Calculated properties

HfSiC2 (P3m1, no. 156)
functional: r2SCAN meta-GGA
hole conductivity effective mass (directional harmonic mean): 1.053 m_e

GaAs, (110) film, about 8 Å thick, with P for the outermost As
functional: revPBE
electron affinity χ: 3.78 eV

ordered Ta0.5Nb0.5P (Pc, no. 7)
functional: DFT (PBEsol)
a-axis length: 4.690 Å
unit-cell edge length b: 4.690 Å
lattice parameter c: 6.113 Å
density: 8.981 g/cc
nearest-neighbor distance averaged over all atoms: 2.513 Å
β angle of the conventional unit cell: 112.6 deg

ordered Hf0.2Zr0.4Ti0.4N (C2/m, no. 12), neutral Hf(Zr) center, 30-atom cell, chemical potentials of the pure elements
functional: DFT (PBEsol)
formation energy E_f: 0.02 eV

monoclinic BaBiO3 (C2/m), N substituting for O (3-fold site), 16.7% N
functional: AM05
near-Fermi-level density of states (DOS, window half-width ≈ 0.4 eV): 0.242 states/eV per atom

Ag2PdSn (Pmmn)
functional: DFT (PBE)
near-Fermi-level density of states (DOS, window half-width ≈ 0.2 eV): 0.328 states/eV per atom

Fe3Co (Pmma, no. 51)
functional: DFT (PBEsol)
a-axis length: 3.958 Å
unit-cell edge length b: 2.792 Å
lattice parameter c: 7.941 Å

Ga2AlP3 (Imm2, no. 44), (100) slab, d_slab = 5.8 Å
functional: DFT (PBE)
ionization potential: 5.45 eV

ordered W0.5Mo0.5Se2 (Cc, no. 9), sheet, 1 ML
functional: PBE+D3(BJ)
remark: doubtful
me*: 0.72 m_e

ordered MgS0.5Te0.5 (P3m1, no. 156), (11-20) slab, d_slab = 10.7 Å
functional: r2SCAN meta-GGA
remark: doubtful: it includes the strain energy of another functional's geometry
surface formation energy: 0.35 J m⁻²

InBi (P4/nmm, no. 129), (100) slab, d_slab = 12.4 Å
functional: DFT (PBE)
remark: doubtful
near-Fermi-level density of states (DOS, window half-width ≈ 0.2 eV): 0.567 states/eV per atom

ordered SnSe0.5Te0.5 (P21/m, no. 11), sheet, N = 2 layers
functional: DFT-LDA
ionization potential: 4.55 eV

PbSnSeS2, sheet
functional: rev-vdW-DF2
formation energy from the elements: -0.37 eV per atom

Sn (P63/mmc, no. 194), (0001) slab, d_slab = 3.8 Å, hydrogen termination
functional: rVV10
electron affinity χ: 4.67 eV

ordered AlAs0.5Sb0.5 (R3m, no. 160), Zn(Al) center (next to 3 As and 1 Sb), site fraction 1/14
functional: DFT-LDA
substitutional energy: 0.70 eV

ordered CuIn0.5Ga0.5O2 (P-3m1, no. 164), neutral V(In) center, calculated in a cell of 32 atoms
functional: revPBE+D3
total magnetization of the cell: 3 Bohr magnetons
maximum spin magnetic moment on a single atom: 0.267 Bohr magnetons

TaNbWC3 (I4mm, no. 107), neutral W(Ta) center, 30-atom cell, chemical potentials of the pure elements
functional: DFT (PBEsol)
remark: doubtful: it includes the strain energy of another functional's geometry
formation energy E_f: 1.64 eV

C54 TiSi2, (001) slab, d_slab = 8.5 Å
functional: PET-OMat-S (machine-learned potential)
surface formation energy: 1.71 J m⁻²

ordered Cd0.5Zn0.5S0.5Se0.5 (P3m1, no. 156), (11-20) slab, d_slab = 6.0 Å
functional: DFT-LDA
theoretical Eg: 2.23 eV
experiment: Cd0.5Zn0.5S0.5Se0.5 (wurtzite, P63mc): band gap = 2.43 eV (film, 300 K, optical transmission)

TiSn2Se6 (P-3m1), neutral F interstitial, 36-atom cell, from the pure elements
functional: rev-vdW-DF2
remark: doubtful: it includes the strain energy of another functional's geometry
formation energy E_f: -1.47 eV

Ga2AlP2Sb (P3m1), (11-20) surface, 8.1 Å film
functional: PET-MAD-S 1.6+D3(BJ) (machine-learned potential)
surface formation energy: 0.76 J m⁻²

Li2MgMn3O8 (R-3m), neutral Mn-on-Li antisite, 28-atom cell
functional: r²SCAN+rVV10
total magnetization of the cell: 24 Bohr magnetons
maximum spin magnetic moment on a single atom: 3.793 Bohr magnetons

NbPt2Al3 (Pmc21)
functional: MACE-MPA-0 (machine-learned potential)
remark: doubtful: it relaxed to a cell whose proportions differ from the given one's by over 8%
lowest q = 0 optical phonon frequency ν_opt (minus sign if imaginary): 52.94 1/cm

SrCaN (P2/m, no. 10), (110) slab, d_slab = 6.3 Å
functional: DFT (PBEsol)
near-Fermi-level density of states (DOS, window half-width ≈ 0.2 eV): 0.422 states/eV per atom